First-principles data

Formula, Space group, System, Functional, Remark, Result, measured
BaP2O6 (barium metaphosphate), P-31m, -, DSH, -, calculated smallest valence-to-conduction band gap at the same k-point 8.988 eV, -
TaSrNO2, P4mm, -, DFT-HSE06, -, calculated smallest valence-to-conduction band gap at the same k-point 2.718 eV, TaSrNO2 (I4/mcm): band gap 2.1 eV
GaBr2I, P63/mmc, -1% biaxial strain parallel to (11-20), DFT-PBEsol, -, calculated smallest valence-to-conduction band gap at the same k-point 1.067 eV, -
Bi2Te3 (bismuth telluride), R3m, -, sX-LDA, -, calculated smallest valence-to-conduction band gap at the same k-point 0.514 eV, Bi2Te3 (R-3m): smallest direct gap 0.18 eV
WPtCaO6, P312, -, DFT-HSE06, -, calculated smallest valence-to-conduction band gap at the same k-point 3.604 eV, -
In2Cd2O5, R3m, lattice parameters set to Zn2In2O5 values, DFT-HSE06, -, calculated smallest valence-to-conduction band gap at the same k-point 1.930 eV, -
ZnHgSTe, I212121, "uniaxial strain ∥ [001]: +1.5%, transverse dimensions constant", DFT-HSE06, -, calculated smallest valence-to-conduction band gap at the same k-point 1.117 eV, -
Ba2AuP, Fm-3m, +1.5% biaxial strain in the (111) plane, DFT-HSE06, -, calculated smallest valence-to-conduction band gap at the same k-point 1.314 eV, -
ZrGeO4, Cmmm, -, vdW-DF-cx, -, calculated smallest valence-to-conduction band gap at the same k-point 1.119 eV, -
zinc-blende beryllium oxide, -, -, HISS, -, calculated smallest valence-to-conduction band gap at the same k-point 10.97 eV, "BeO (P63mc): band gap 10.5 eV (300 K, average over anisotropy)"
AuLaSO2, P21, -, DFT-HSE06, -, calculated smallest valence-to-conduction band gap at the same k-point 2.556 eV, -
Ta2O5, Cmmm, +1.2% shear strain between [100] and [010], HISS+SOC, -, calculated smallest valence-to-conduction band gap at the same k-point 4.989 eV, "unstrained Ta2O5 (Amm2): band gap 4.0 eV (powder, diffuse reflectance)"
brookite titanium dioxide, Pbca, -1.6% uniaxial deformation along [001], M05-2X, -, calculated smallest valence-to-conduction band gap at the same k-point 7.365 eV, "unstrained TiO2 (brookite, Pbca): band gap 3.0 eV"
Hg3BeMg2Se3Te3, Cm, -, HISS, -, calculated smallest valence-to-conduction band gap at the same k-point 1.297 eV; mh* (harmonic average over directions) 0.233 m0, -
antiperovskite Ca3SnO, Pm-3m, "+2.25% biaxial strain in the (110) plane, other dimensions held", DFT-HSE06, -, calculated smallest valence-to-conduction band gap at the same k-point 0.393 eV; total energy per atom referenced to zero strain 10.28 meV atom⁻¹; avg. in-plane stress (+ = tension) 3.089 GPa, -
ZrAuIn, F-43m, on the lattice of TiAuIn, DFT-HSE06, -, calculated smallest valence-to-conduction band gap at the same k-point 0.927 eV, -
AlKTe2, C2, -, DFT-HSE06, -, calculated smallest valence-to-conduction band gap at the same k-point 3.086 eV, -
Na2CsI3, P-3m1, -, rSCAN, -, calculated smallest valence-to-conduction band gap at the same k-point 4.010 eV, -
HfLi2N2, P-3m1, -, DFT-HSE06, -, calculated smallest valence-to-conduction band gap at the same k-point 3.892 eV, -
Pb2TlRbCl6, R3, -, DD-RSH-CAM+SOC, -, calculated smallest valence-to-conduction band gap at the same k-point 3.550 eV, -
ordered PbS0.5Te0.5, R-3m, pressure: 2 GPa, DFT (LDA), -, calculated smallest valence-to-conduction band gap at the same k-point 0.204 eV, -
WIn6O12, R-3, -3% biaxial strain parallel to (0001), OFR2, -, calculated smallest valence-to-conduction band gap at the same k-point 2.281 eV, -
LiVO3, Cm, -, r²SCANh, -, calculated smallest valence-to-conduction band gap at the same k-point 4.181 eV, "LiVO3 (C2/c): band gap 3.1 eV (powder, 295 K, diffuse reflectance)"
CsGeSbI6, P312, pressure: 1 GPa, DFT-PBEsol, -, calculated smallest valence-to-conduction band gap at the same k-point 2.071 eV, -
AcCsSe2, P63/mmc, lattice parameters set to CsAcS2 values, DFT-HSE06, -, calculated smallest valence-to-conduction band gap at the same k-point 3.230 eV, -
AlBN2, Pmn21, -0.5% biaxial strain parallel to (001), BEEF-vdW, -, calculated smallest valence-to-conduction band gap at the same k-point 4.806 eV, -
MgSrO4, C2, -, DD-RSH-CAM, -, calculated smallest valence-to-conduction band gap at the same k-point 7.898 eV, -
InRbO2, R-3m, +1.5% uniaxial deformation along [0001], DFT-HSE06, -, calculated smallest valence-to-conduction band gap at the same k-point 3.708 eV, -
Ga4HgSb4S, R3m, -, DFT-r2SCAN, doubtful: the gap is so narrow that the bands may be crossed or inverted, calculated smallest valence-to-conduction band gap at the same k-point 0.140 eV, -
MgSrBaB2S6, Cm, -2% biaxial strain parallel to (100), r²SCANh, -, calculated smallest valence-to-conduction band gap at the same k-point 2.621 eV, -
Zr3Cd2O8, C2/m, -1.6% uniaxial deformation along [001], BLYP, -, calculated smallest valence-to-conduction band gap at the same k-point 3.564 eV, -
B5N4P, I-4, +2.4% uniaxial deformation along [001], LAK, -, calculated smallest valence-to-conduction band gap at the same k-point 4.285 eV, -